compound, space group, system, theory, remark, volume [Å³/atom], lab value
monoclinic ZrTa2C, "C2/m, No. 12", -, r²SCAN, -, 16.3, -
orthorhombic BeCdSeTe, "Pmm2, No. 25", -, LDA, -, 24.2, -
AuGeP, R3m, -, B1WC, -, 21.1, -
cubic K2NaCaF6, "Fm-3m, No. 225", at 6 GPa, vdW-DF2, -, 15.5, -
V2Al3Zn3, C222, -, HSE03, doubtful, 14.8, -
rhombohedral Sb2S2Te, "R3m, No. 160", -, rev-vdW-DF2, -, 26.8, -
rhombohedral ordered MgS0.75Te0.25, "R3m, No. 160", -, LDA, -, 24.8, -
rhombohedral Li4NCl, "R-3m, No. 166", +0.5% biaxial strain in the (0001) plane, GGA-PBEsol, -, 12.4, -
PbGeSi4, P3m1, -, GGA-PBEsol, -, 23.2, -
monoclinic Au10InSn, "C2/m, No. 12", -, r²SCAN, -, 18.3, -
cubic Mg2AlNbO6, "Fm-3m, No. 225", -, WC, -, 10.9, -
orthorhombic InAlPAs, "Pmm2, No. 25", -3.6% biaxial strain in the (010) plane, r²SCAN, -, 23.0, -
tetragonal Pt8Cu2ZnHg, "I4/mmm, No. 139", -, GGA-PBEsol, -, 14.6, -
tetragonal LaCoIn5, "P4/mmm, No. 123", -, GGA-PBEsol, -, 22.7, -
L10 CoPt, -, +1% uniaxial strain along [001], SevenNet-l3i5 (machine-learned potential), -, 13.6, unstrained CoPt (P4/mmm): volume = 13.34 Å³/atom (diffraction)
monoclinic ordered Zr0.5Ti0.5F2, "Pm, No. 6", -, rVV10, -, 13.0, -
monoclinic Hg2SnGeAs2P2, "C2, No. 5", -, HSE, -, 25.2, -
hexagonal MgTiAu2Si2, "P-6m2, No. 187", -, GGA-PBEsol, -, 16.5, -
La2Y2GePTe2, P2/m, -, GGA-PBEsol, -, 28.2, -
tetragonal ordered Mg0.5Zn0.5Te, "P-4m2, No. 115", -, GGA-PBEsol, -, 30.5, -
tetragonal CaRuPtSi2, "I-4m2, No. 119", -, GGA-PBEsol, -, 16.6, -
wurtzite indium phosphide, "P6_3mc, No. 186", -0.75% uniaxial strain along [1-100], Vashishta (force field), -, 25.8, unstrained InP (F-43m): volume = 25.03 Å³/atom (diffraction)
cubic Ta3VPt4Al4, "P-43m, No. 215", -, r²SCAN, -, 17.9, -
InAl3Sb2P2, P3m1, +1% uniaxial strain along [1-100], HSE, -, 26.2, -
rhombohedral GeBi2Te4, "R-3m, No. 166", -, rVV10, -, 33.9, volume = 29.61 Å³/atom (diffraction)
tetragonal Sc2Co, "I4/mcm, No. 140", -, GGA-PBEsol, -, 17.8, volume = 19.04 Å³/atom (diffraction)
Ga3B2P5, Imm2, -, HSE, -, 16.5, -
monoclinic NaCd2InSe3S, "Cm, No. 8", -, r²SCAN, -, 28.7, -
YHfZr, P3m1, -, r²SCAN, -, 25.5, -
tetragonal Sc2PdCu2, "I4/mmm, No. 139", -, r²SCAN, -, 16.1, -
tetragonal Sc2Zr2Cu, "I4/mmm, No. 139", -, MACE-MPA-0 (machine-learned potential), -, 21.0, -
hexagonal NiCu2Sn2, "P-6m2, No. 187", -, MACE-MPA-0 (machine-learned potential), -, 16.7, -